Calculated properties

[PBEsol] IrPt3Si4 (Pm), keeping the IrNi3Si4 lattice: electronic DOS in a window of about ±0.2 eV centered on the Fermi energy = 0.184 states/eV per atom
[PBE] Pb3S6W (Fm-3m) (remark: doubtful): electronic DOS in a window of about ±0.2 eV centered on the Fermi energy = 0.268 states/eV per atom
[LDA] Ni3Pd (Fm-3m): electronic DOS in a window of about ±0.2 eV centered on the Fermi energy = 1.856 states/eV per atom, mean magnitude of the group velocity on the Fermi surface = 2.101 10⁵ m/s, DOS spin polarization near E_F = -55.27 %, max. atomic spin moment m_s = 0.594 μ_B
[PBEsol] NbZrO4 (P-4m2), +2.4% biaxial strain in the (001) plane, other dimensions held (remark: doubtful: the average over energy may be far from the value at the Fermi level itself, and can even change the other way): electronic DOS in a window of about ±0.2 eV centered on the Fermi energy = 0.634 states/eV per atom
[PBEsol] AgAuCuSn (P3m1), (0001) plane strained biaxially by -1%: electronic DOS in a window of about ±0.2 eV centered on the Fermi energy = 0.392 states/eV per atom, mean magnitude of the group velocity on the Fermi surface = 9.141 10⁵ m/s, average in-plane stress (tensile positive) = -1.344 GPa
[PBEsol] L10 CoNi (P4/mmm): electronic DOS in a window of about ±0.2 eV centered on the Fermi energy = 1.087 states/eV per atom, mean magnitude of the group velocity on the Fermi surface = 3.413 10⁵ m/s, DOS spin polarization near E_F = -73.92 %, max. atomic spin moment m_s = 1.765 μ_B; vs measured: CoNi (alloy, Fm-3m): ordered moment = 1.8 μB (for Co, neutron diffuse scattering)
[PBE+D3(BJ)] AgCsF3 perovskite (I4/mcm), (001) plane strained biaxially by +4.5%: electronic DOS in a window of about ±0.2 eV centered on the Fermi energy = 0.195 states/eV per atom
[LDA] bcc W: electronic DOS in a window of about ±0.2 eV centered on the Fermi energy = 0.480 states/eV per atom, mean magnitude of the group velocity on the Fermi surface = 8.281 10⁵ m/s, G_H = 161.6 GPa, Young's modulus (Voigt–Reuss–Hill average) = 418.9 GPa, c11 = 579.1 GPa, c12 = 225.0 GPa; vs measured: shear modulus = 160 GPa (298 K, annealed), Young's modulus = 411 GPa (bcc), C11 = 515 GPa (bcc, 298 K), C12 = 198 GPa (bcc)
[PBE] Ti2AlN (P63/mmc), -2.4% biaxial strain in the (0001) plane, other dimensions held: electronic DOS in a window of about ±0.2 eV centered on the Fermi energy = 0.453 states/eV per atom, strain energy = 19.12 meV per atom, average in-plane stress (tensile positive) = -10.20 GPa
[WC] PtRu3 (Imm2): electronic DOS in a window of about ±0.2 eV centered on the Fermi energy = 1.070 states/eV per atom, mean magnitude of the group velocity on the Fermi surface = 3.936 10⁵ m/s
[PBEsol] CNbPTi (R3m): electronic DOS in a window of about ±0.2 eV centered on the Fermi energy = 0.368 states/eV per atom, mean magnitude of the group velocity on the Fermi surface = 3.387 10⁵ m/s, orientationally averaged unscreened plasma frequency = 3.396 eV, basal-plane Drude plasma energy ħω_p = 3.933 eV, intraband plasma frequency ω_p (E ∥ c) = 1.914 eV, ρ_0λ averaged over transport directions = 16.95 10⁻¹⁶ Ω m²
[PBEsol] Pd2PtSi4Zr (Pm), at a pressure of 8 GPa: electronic DOS in a window of about ±0.2 eV centered on the Fermi energy = 0.302 states/eV per atom
[revPBE] BiNiO3 (R3c): electronic DOS in a window of about ±0.2 eV centered on the Fermi energy = 0.535 states/eV per atom
[PBEsol] CSi3 (P3m1): electronic DOS in a window of about ±0.2 eV centered on the Fermi energy = 0.151 states/eV per atom
[PBEsol] BaBiIn (P63/mmc) (remark: doubtful): electronic DOS in a window of about ±0.2 eV centered on the Fermi energy = 0.728 states/eV per atom
[optB86b-vdW] CHfN4Zr4 (R3m), (0001) plane strained biaxially by -1.5%: electronic DOS in a window of about ±0.2 eV centered on the Fermi energy = 0.312 states/eV per atom
[vdW-DF-C09] Zr6FeTe2 (P-62m): electronic DOS in a window of about ±0.2 eV centered on the Fermi energy = 0.834 states/eV per atom
[PBE] CoCuFePd (Pmmm), +3% equibiaxial strain in (001), other strain components zero: electronic DOS in a window of about ±0.2 eV centered on the Fermi energy = 0.863 states/eV per atom, mean magnitude of the group velocity on the Fermi surface = 2.833 10⁵ m/s, DOS spin polarization near E_F = -63.17 %, max. atomic spin moment m_s = 3.009 μ_B
[AM05] MnMoP3Ta (R3): electronic DOS in a window of about ±0.2 eV centered on the Fermi energy = 0.580 states/eV per atom, DOS spin polarization near E_F = -11.94 %, max. atomic spin moment m_s = 0.496 μ_B
[LAK] BaSrNbPbO6 (Pmmm): electronic DOS in a window of about ±0.2 eV centered on the Fermi energy = 0.051 states/eV per atom
[rev-vdW-DF2] PtSe4Sn (P2/m): electronic DOS in a window of about ±0.2 eV centered on the Fermi energy = 0.094 states/eV per atom
[r2SCAN] KTiOTe (Pmm2), +2% biaxial strain in the (010) plane: electronic DOS in a window of about ±0.2 eV centered on the Fermi energy = 0.133 states/eV per atom, DOS spin polarization near E_F = 49.44 %, max. atomic spin moment m_s = 0.910 μ_B
[PW91] CSiTaZr (R3m): electronic DOS in a window of about ±0.2 eV centered on the Fermi energy = 0.640 states/eV per atom, mean magnitude of the group velocity on the Fermi surface = 4.013 10⁵ m/s
[SCAN] CN2Nb2V (P-6m2), keeping the TaNb2CN2 lattice: electronic DOS in a window of about ±0.2 eV centered on the Fermi energy = 0.456 states/eV per atom